Calculated properties

At the r²SCAN+rVV10 level, La5Sn2N2 [P4/mmm] shows a plasma frequency ωp of 2.15 eV, a r.m.s. Fermi speed of 3.83 ×10⁵ m/s, a ρ·λ of 42.1 ×10⁻¹⁶ Ω m², a lowest plasma frequency ωp of 1.40 eV, a largest intraband plasma frequency of 2.44 eV and a ρ0λ along the best axis of 33.6 ×10⁻¹⁶ Ω m². At the r2SCAN meta-GGA level, Ba2Au5Ga4 [Fmmm] shows a DOS at EF of 0.43 per eV per atom. At the r2SCAN meta-GGA level, SrAu5Ga2 [Immm] shows a ΔHf of -0.4 eV atom⁻¹. At the r2SCAN meta-GGA level, Pd8GeSb2 [C2/m] shows a DOS at EF of 0.36 per eV per atom. At the r²SCAN+U+rVV10 shifted to the HSE06 gap level, TlMnInBr6 [P-31c] shows an absorption threshold for vertical transitions at α = 1 μm⁻¹ of 3.25 eV, a calculated offset of the absorption onset above the band gap of 0.24 eV, an absorption threshold for vertical transitions at α = 10 μm⁻¹ of 4.28 eV, an α at 589 nm (direct transitions only) of 0.00 per μm and an ideal solar cell efficiency for a 0.5 μm thick absorber with direct absorption only of 2.3 %. At the r2SCAN meta-GGA level, Y2NiPt [P2_1/m] shows an unscreened intraband plasma energy of 3.58 eV, a smallest principal value of unscreened ħω_p of 2.83 eV, a first (lowest) plasmon energy of 13.10 eV, a −ε′/ε″ (633 nm) of 0.12, an opaque-surface solar absorptance α_sol of 42 % and a daylight transmission at 10 nm thickness of 27 %. According to r²SCAN+rVV10, K3CePu2Se6 [C2/m] has an atomic volume of 30 A^3/atom. At the r2SCAN meta-GGA level, CsAgSnF6 [P312] shows an E_hull of 22 meV/atom, an energy of cohesion of 3.86 eV atom⁻¹, a density ρ of 4.04 g/cc and a formation energy with SOC of -2.515 eV atom⁻¹. According to r2SCAN meta-GGA, Ta3VC2As2 [P3m1] has an absorptive part of the interband relative permittivity at 0.5 eV of 31, an absorptive part of the interband relative permittivity at 0.75 eV of 39, an absorptive part of the interband relative permittivity at 1 eV of 39, an absorptive part of the interband relative permittivity at 1.25 eV of 31, an absorptive part of the interband relative permittivity at 1.5 eV of 26 and an absorptive part of the interband relative permittivity at 2 eV of 22. At the r2SCAN meta-GGA level, YbMgTl2 [Fm-3m] shows an average QTAIM atomic volume of Yb of 18.0 Å³, an average QTAIM atomic volume of Mg of 8.7 Å³ and an average QTAIM atomic volume of Tl of 37.0 Å³. At the r²SCAN+U level, Cu2GaCrO4 [P-3m1] shows a band gap pressure coefficient of 24.6 meV/GPa, a calculated derivative of the band gap with respect to ln V of -4.02 eV, a calculated dE_g^dir/d ln V of -3.97 eV, a logarithmic volume derivative of the magnetic moment of 0.25 and a bulk modulus (K) of 163 GPa. According to r2SCAN meta-GGA, NaGaCl2F2 [Cmcm] has an average QTAIM atomic volume of Na of 9.3 Å³, an average QTAIM atomic volume of Ga of 9.7 Å³, an average QTAIM atomic volume of Cl of 32.6 Å³ and an average QTAIM atomic volume of F of 16.9 Å³. According to r2SCAN meta-GGA, Cr5CoIr6 [Immm] has a Vzz at the Co nucleus of 1.45 ×10²¹ V/m², an asymmetry parameter η of the Co EFG tensor of 0.87, an absolute value of the nuclear quadrupole coupling constant of cobalt of 14.8 MHz and a highest-frequency Co NQR line of 2.91 MHz. According to r2SCAN meta-GGA, La3Ru2 [R-3c] has an absorptive part of the interband relative permittivity at 0.5 eV of 39, an absorptive part of the interband relative permittivity at 0.75 eV of 34, an absorptive part of the interband relative permittivity at 1 eV of 29, an absorptive part of the interband relative permittivity at 1.25 eV of 24, an absorptive part of the interband relative permittivity at 1.5 eV of 26 and an absorptive part of the interband relative permittivity at 2 eV of 23. As measured, Y2NiMnO6 (P21/c) has a Curie temperature of 81 K (from the magnetisation's slope with temperature, on a polycrystal) and a Curie-Weiss temperature of 84 K (by magnetic susceptibility, on a polycrystal). At the r²SCAN+U level, Y2NiMnO6 (yttrium nickel manganite) [C2/m] shows a Curie temperature TC of 170 K, a T_ord (mean field) of 247 K, a θCW of 231 K, a magnon bandwidth of 114 meV, a quadratic spin-wave dispersion coefficient of 97 meV Å² and an exchange stiffness parameter of 1.8 pJ/m. According to r2SCAN meta-GGA, Ni2PdCu9 [P4/mmm] has a C_abs/V of a small sphere in water (400–700 nm) of 19 μm²/μm³ and a C_abs/V of a small sphere in water (700–1350 nm) of 4.4 μm²/μm³.